At the DD-RSH-CAM level, Al₄SeS₃Cl₄ (P3m1) shows a computed Eg of 6.0 eV.
According to HSE06, TiAgIn (C2/m) has a computed Eg of 0.0 eV.
According to r2SCAN, neutral interstitial F in ordered Rb₀.₈K₀.₂F (Immm) (30-atom simulation cell, with respect to the elemental phases) has a formation energy E_f of 0.3 eV.
According to HSE06, neutral antisite Zn on the Hf sublattice in HfZnGa₆ (P4/mmm) (32-atom simulation cell, with respect to the elemental phases) (remark: doubtful: it includes the strain energy of another functional's geometry) has a formation energy E_f of 2.1 eV.
According to r2SCAN, the (010) surface of V4Pd (Fmmm) (6.4 Å film) has a N(E) within ~0.2 eV of EF of 1.055 states/eV per atom.
At the r2SCAN level, a neutral Ni monovacancy in Co₂PdNi (P6̄m2) (cell size N_atoms = 36) shows a N(E) within ~0.4 eV of EF of 0.974 states/eV per atom, a spin polarization near EF of -68.70 % and a highest spin magnetic moment among all atomic sites of 2.106 μ_B.
According to SevenNet-0 (machine-learned potential), TiNb₃Ir₄Co₄ (Imm2) has a highest Γ-point phonon frequency of the simulation cell of 171.7 cm⁻¹ and an energy of mixing ΔE_mix (reference states: NbIrCo and TiIrCo, both in space group P63/mmc) of -5.457 meV/atom.
At the BEEF-vdW level, Mo2NbVSe8 (Pmm2) shows a N(E) within ~0.4 eV of EF of 0.569 states/eV per atom, a spin polarization near EF of -7.43 %, a highest spin magnetic moment among all atomic sites of 0.625 μ_B and an energy of mixing ΔE_mix (reference states: MoVSe₄ and MoNbSe₄, both in space group Pmma) of 1.647 meV/atom.
At the optB88-vdW level, a (001)-oriented Mg₅YAg₆ surface (P2/m) (7.1 Å thick layer) (remark: doubtful) shows a N(E) within ~0.2 eV of EF of 0.576 states/eV per atom.
According to SOGGA, thallium antimony telluride (TlSbTe₂) (C2/m) has a V/N of 32 Å³ per atom. Experimentally, TlSbTe2 (R-3m) has a volume of 32.93 Å³/atom (diffraction).
At the SCAN+rVV10 level, a (101̄0)-oriented Ta₃W₄Mo₂ surface (P3̄m1) (7.8 Å thick layer) shows an E_vac − EF of 4.2 eV.
At the r2SCAN+SOC level, a (101)-oriented Zr₄AuAs surface (P4/mcc) (8.4 Å thick layer) shows an E_vac − EF of 3.6 eV.
At the SOGGA level, MgPtPd₄ (Cmmm) shows a N(E) within ~0.2 eV of EF of 1.044 states/eV per atom.
At the LDA+SOC level, a (110)-oriented Fe₂Co surface (I4/mmm) (4.0 Å thick layer) shows a computed Eg of 0.0 eV.
At the HSE06 level, the (110) surface of Mg2Zn3Al2 (C2/m) (11.1 Å film) shows a computed Eg of 0.0 eV.
According to PBEsol, PbGeSi₃ (Imm2) has a V/N of 24 Å³ per atom.